Simulation summary

When tetragonal Zr2PtIr3Si4 (space group #115) (lattice parameters set to Zr2PtNi3Si4 values) is calculated with HISS+SOC, the calculated band gap is 0.00 eV.
When trigonal ordered SnS1.5Te0.5 (space group #156) (-3% strain applied along the [1-100] axis) is calculated with SCAN, the calculated band gap is 0.00 eV.
When triclinic C10H7Sb3 (space group #2) (under 3 GPa) is calculated with rVV10, the calculated band gap is 0.00 eV.
When rhombohedral Y3Co7Pt2 (space group #166) is calculated with PBEsol+DMFT, the calculated band gap is 0.00 eV.
We ran TM on BeHgGe2P4 (space group I-4) and found that its calculated band gap is 0.95 eV.
We ran DFT-HSE06 on tetragonal CaCo2Ge2 (space group #139) (lattice parameters set to GdCo2Ge2 values) and found that its calculated band gap is 0.00 eV.
When Hg4Sn4S2Te5Se (space group P2/m) is calculated with DFT-r2SCAN, the calculated band gap is 0.00 eV.
We ran rMS-RPBEl on Ga (space group Pm-3n) and found that its calculated band gap is 0.00 eV. As measured, Ga (Cmce) has a band gap of 0 eV (a metal, no gap).
When TaRu5CoAl5 (space group I-4m2) is calculated with DFT-r2SCAN, the calculated band gap is 0.00 eV.
We ran vdW-DF2 on rhombohedral RbSbTe2 (space group #160) and found that its calculated band gap is 0.60 eV.
We ran DFT-HSE06 on tetragonal SrPbSn2O6 (space group #132) and found that its calculated band gap is 2.99 eV.
We ran DFT-HSE06 on trigonal IrNi3Co6Al2 (space group #156) (lattice parameters set to IrNi3Ag6Al2 values) and found that its calculated band gap is 0.00 eV.
We ran DFT-r2SCAN on orthorhombic Sc2SbTe (space group #59) (lattice parameters set to Sc2SbSe values) and found that its calculated band gap is 0.00 eV.
We ran HISS on tetragonal LaNd2SnO (space group #123) ((001) biaxial strain, ε∥ = +2%, ε⊥ = 0) and found that its calculated band gap is 0.00 eV.
When orthorhombic Fr3KBrCl3 (space group #38) is calculated with DD-r2SCANH, the calculated band gap is 7.13 eV.
We ran M05-2X on AuInS2 (space group P42/m) and found that its calculated band gap is 6.12 eV.
When Ir7Sn (space group Fm-3m) (+1.6% uniaxial strain along [110]) is calculated with DFT-r2SCAN, the calculated band gap is 0.00 eV.
When hexagonal Na3Ba3As2Bi (space group #189) is calculated with DFT (LDA), the calculated band gap is 0.59 eV.
When hexagonal Pd2In3 (space group #194) is calculated with DFT-r2SCAN, the calculated band gap is 0.00 eV.
When rhombohedral SrB2PbO6 (space group #148) is calculated with r2SCANh, the calculated band gap is 3.50 eV.
When trigonal ordered Ti0.8Zr0.2Se2 (space group #164) is calculated with optPBE-vdW, the calculated band gap is 0.00 eV.
We ran DFT-HSE06 on monoclinic NbCo3NiAg (space group #8) (Cm atomic arrangement with 33% mixed pairs) and found that its calculated band gap is 0.00 eV.
We ran DFT-HSE06 on cubic Be3PbS4 (space group #215) and found that its calculated band gap is 1.47 eV.
We ran DFT-HSE06 on hexagonal Ta6AlGaP (space group #174) and found that its calculated band gap is 0.00 eV.
We ran MS0 on monoclinic AgCNS (space group #15) (shear strain of +4.5% between the [100] and [010] directions) and found that its calculated band gap is 2.61 eV. Measurements on AgCNS (C2/c) find a band gap of 3.4 eV (powder, nanostructure, diffuse reflectance).
We ran r2SCAN+D3(BJ) on LiZn2GaS4 (space group I-42m) and found that its calculated band gap is 3.07 eV.
We ran DFT-PBEsol on tetragonal BaPt3Ge (space group #107) (lattice parameters set to BaAu3Ge values) and found that its calculated band gap is 0.00 eV.
We ran DFT-HSE06 on rhombohedral PtNi2Ge4 (space group #166) ((0001) in-plane biaxial strain of +2.4%) and found that its calculated band gap is 0.00 eV.
When C4H6N2Te2Ge (space group Pmmn) (at 1 GPa) is calculated with HSE06+D3, the calculated band gap is 3.32 eV.
When trigonal Ti3MoPd2 (space group #164) is calculated with DFT (LDA), the calculated band gap is 0.00 eV.
We ran sX-LDA on monoclinic CaVO2 (space group #12) and found that its calculated band gap is 3.22 eV.
We ran DFT-r2SCAN on monoclinic Mn2VS4 (space group #12) and found that its calculated band gap is 0.00 eV.